Computed values

compound & symmetry & system & experiment & method & volume [Å³ per atom] \\
\hline
rocksalt yttrium monoselenide & Fm$\bar{3}$m, No. 225 & -1% equibiaxial strain in (001) & unstrained YSe (Fm-3m): volume = 23.19 Å³/atom (diffraction) & PET-MAD-S 1.6 (machine-learned potential) & 23.5 \\